We ran SevenNet-l3i5 (machine-learned potential) on InGa2AlO6 [Cm] and found that its bulk elastic modulus is 139 GPa.

When SrTiO3 [P6_3/mmc] (uniaxially strained by -1% along [1-100]) is calculated with PBEsol, the volume is 12.1 Å³/atom. As measured, unstrained SrTiO3 (Pm-3m) has a volume of 11.85 Å³/atom (diffraction).

We ran PET-OMat-S (machine-learned potential) on HfSi5N8 [I-4] and found that its volume is 10.7 Å³/atom.

We ran PBEsol on Sc2AlN3 [C2/m] (remark: doubtful: the gap is so narrow that the bands may be inverted) and found that its hole effective mass (harmonic mean over directions) is 0.349 m0.

We ran PBE on Zn3S2Se [P3m1] ((11-20) plane strained biaxially by +1.2%) (remark: without LO-TO splitting) and found that its highest phonon wavenumber at q = 0 (without LO–TO splitting) is 309 cm^-1.

When FeZnPBr [Pm] (+1.6% biaxial strain in the (100) plane) is calculated with PBE, the computed electronic band gap is 0.00 eV.

When ordered In0.5Ga0.5P0.5Sb0.5 [Pmm2] (with the lattice vectors of InGaAsSb) is calculated with PBE, the bulk elastic modulus is 37 GPa.

We ran PBEsol on Ag4VO4 [I-4] ((100) plane strained biaxially by +1%) and found that its lattice parameter c is 4.285 Å, its theoretical density is 6.978 g/cm^3, its average nearest-neighbor distance is 1.957 Å, its distance from silver to the closest atom in its first coordination shell is 2.233 Å, its maximum distance from Ag to its first-shell neighbors is 2.404 Å and its (100) out-of-plane strain is -1.198 %.

We ran WC on Hf3NbO8 [Amm2] (remark: doubtful: the average over energy may be far from the value at the Fermi level itself, and can even change the other way) and found that its DOS within ~0.4 eV of EF is 0.311 states/eV per atom.

When LiBO2 [P21/c] (-0.75% uniaxial strain along [001]) is calculated with HSE06@PBE, the computed electronic band gap is 7.51 eV. As measured, unstrained LiBO2 (P21/c) has an optical gap of 7.56 eV (vacuum-UV transmission cutoff).

We ran PBEsol on VTaO4 [Cmmm] and found that its maximum distance from Ta to its first-shell neighbors is 1.999 Å.

We ran MACE-MPA-0 (machine-learned potential) on RuPdNi2Ge4 [Pm] ((001) plane strained biaxially by +1.5%) and found that its volume is 15.1 Å³/atom.

When PbHgSSe [P4/mmm] is calculated with PET-OMat-S (machine-learned potential), the E_f is -0.22 eV atom⁻¹.

We ran PBE on Y2Cr5Mn [R3m] and found that its total magnetic moment per atom is 0.00 μB/atom.

When CrMn2GaN [P4_2/mmc] is calculated with LDA, the theoretical density is 7.997 g/cm^3, the average nearest-neighbor distance is 2.006 Å, the lattice parameter a is 3.715 Å and the lattice parameter c is 7.391 Å.

We ran PBEsol on Mo3Cr3Ga2 [R32] and found that its theoretical density is 9.061 g/cm^3, its average nearest-neighbor distance is 2.431 Å, its lattice parameter a is 6.721 Å, its lattice parameter c is 8.198 Å and its mean distance d_avg of the 12 nearest atoms from the Ga site is 2.654 Å.

We ran rev-vdW-DF2 on TiSiC2 [P3m1] (remark: doubtful) and found that its hole effective mass (harmonic mean over directions) is 0.697 m0.

We ran PBE on Ir2ZnB2 [I4/mmm] and found that its min. optical phonon freq. at Γ (imag. as negative) is 130.2 cm^-1.

When Mg2GeSiN4 [Pc] is calculated with LDA, the distance from nitrogen to the closest atom in its first coordination shell is 1.737 Å and the maximum distance from N to its first-shell neighbors is 2.093 Å.

When Si3As4 [P-43m] is calculated with LDA, the bulk elastic modulus is 68 GPa.

When WMo2 [Fmmm] ((001) plane strained biaxially by -1.5%) is calculated with SevenNet-l3i5 (machine-learned potential), the ΔE vs. the undeformed cell is 5.867 meV atom⁻¹ and the average of the two in-plane principal stresses (tension taken as positive) is -4.050 GPa.

When CuPt-type In0.5Ga0.5As ((0001) plane strained biaxially by +1.2%) is calculated with PET-OMat-S (machine-learned potential), the min. optical phonon freq. at Γ (imag. as negative) is 42.74 cm^-1.

We ran PBE on MgCoO3 [R-3] and found that its bulk elastic modulus is 168 GPa.

We ran LDA on LiZnP [F-43m] and found that its computed lowest direct band-gap energy E_dir is 1.763 eV.